crystal	space group	theory	volume per atom [Å³/atom]	experimental value
kesterite Ag2ZnGeS4	-	r2SCAN	21.5	-
1T-titanium disulfide	-	vdW-DF3-opt2	18.6	volume 18.96 Å³/atom (diffraction)
Sc$_{4}$GeTe$_{4}$	C2/m	r2SCAN+U	27.0	-
Sc$_{3}$Cu$_{4}$Ga$_{4}$	Immm	r2SCAN	16.0	-
Pr$_{2}$ZnBi$_{4}$	P-4m2	r2SCAN	30.2	-
NaSH (sodium hydrosulfide)	P2$_{1}$/m	r2SCAN	17.0	-
NiAlW$_{2}$O$_{8}$	P1	r2SCAN+U	10.3	-
CaBi$_{2}$Se$_{4}$	R-3m	rev-vdW-DF2	28.3	-
RbCd4Bi3	P4/mmm	r2SCAN	33.3	-
Er3CuGeS7	P63	r2SCAN+rVV10	19.6	-
LiLa$_{3}$MnO$_{7}$	P2$_{1}$/m	r2SCAN	12.4	-
CsAg(SeO$_{4}$)$_{2}$	C2/m	r2SCAN	16.9	-
Sr$_{3}$VO$_{6}$	Cmc2$_{1}$	r2SCAN	16.7	-
L12 FePd$_{3}$	-	r2SCAN	14.4	-
Mg$_{2}$SeS	R3m	HSE06+D3	23.5	-
Zr$_{3}$Cu$_{4}$Si$_{2}$	P-62m	r2SCAN	15.4	volume 15.55 Å³/atom (diffraction)
Mn$_{5}$ZnGa$_{4}$	P4/mmm	r2SCAN	14.1	-
NdMg5Bi4	P-3m1	r2SCAN	29.1	-
Sc$_{4}$S$_{3}$	Cmmm	r2SCAN	19.1	-
(CH$_{3}$NH$_{3}$)$_{2}$ZnCl$_{4}$	Cmce	HSE06+D3	11.5	-
Heusler Rh2MnGe	Fm-3m	r2SCAN	13.8	-
Ti2Ni-type Mg$_{2}$Pd	-	revTPSS	18.0	-
BaMg$_{5}$Au$_{2}$	Immm	r2SCAN	24.8	-
ZnBeO2	I-42d	r2SCAN+rVV10	8.9	-